Simulation summary

10H-SiC (space group P3m1), +2.4% biaxial strain in the (0001) plane / GFN1-xTB (tight binding) / theoretical band gap 2.26 eV [experiment: unstrained SiC (4H, P63mc): band gap = 3.26 eV (indirect)]
orthorhombic FeSe$_2$ / PBEsol / theoretical band gap 0.29 eV [experiment: band gap = 1.0 eV (orthorhombic)]
alpha-SnCsI$_3$ (space group No. 221) / HSE06@PBE / theoretical band gap 0.83 eV
ordered In$_{0.25}$Al$_{0.25}$Ga$_{0.5}$As$_{0.5}$P$_{0.5}$ (space group No. 6) / PBE+D3(BJ)+SOC / theoretical band gap 0.92 eV
ordered In$_{0.25}$Ga$_{0.25}$Al$_{0.5}$N (space group No. 8) / PBEsol / theoretical band gap 1.54 eV
Ni$_2$CaSi$_2$ (space group No. 139) / PBE / theoretical band gap 0.00 eV
Mn$_4$ZrCaSi$_4$ (space group No. 12) / PBEsol / theoretical band gap 0.00 eV
ordered Hg$_{0.25}$Zn$_{0.75}$S$_{0.75}$Te$_{0.25}$ (space group No. 8), +1.5% uniaxial deformation along [001], cell otherwise fixed / r2SCAN / theoretical band gap 0.36 eV
PbTl$_4$I$_6$ (space group No. 55) / HSE03 / theoretical band gap 2.60 eV [experiment: optical gap = 2.35 eV (at room temperature, from the optical absorption edge, on a crystal)]
ordered Mg$_{0.75}$Zn$_{0.25}$O (space group No. 123) / PBEsol / theoretical band gap 2.55 eV
AuZn2 (space group I4/mmm), +2.25% uniaxial strain along [110], other dimensions held / LAK / theoretical band gap 0.00 eV
ScSbO$_4$ (space group No. 82) / PBEsol0 / theoretical band gap 6.25 eV
SnGe2SiO8 (space group C2/m), +1% uniaxial strain along [001], other dimensions held / PBEsol / theoretical band gap 1.74 eV
AlFeO$_3$ (space group No. 155), 4 GPa / PBEsol / theoretical band gap 0.69 eV
CoFe$_2$Mn$_2$ (space group No. 8), +3.6% (001) biaxial strain, out-of-plane dimension fixed / PBEsol (remark: doubtful) / theoretical band gap 0.00 eV
SnTiO$_4$ (space group No. 119) / GW (G0W0@PBE) / theoretical band gap 3.94 eV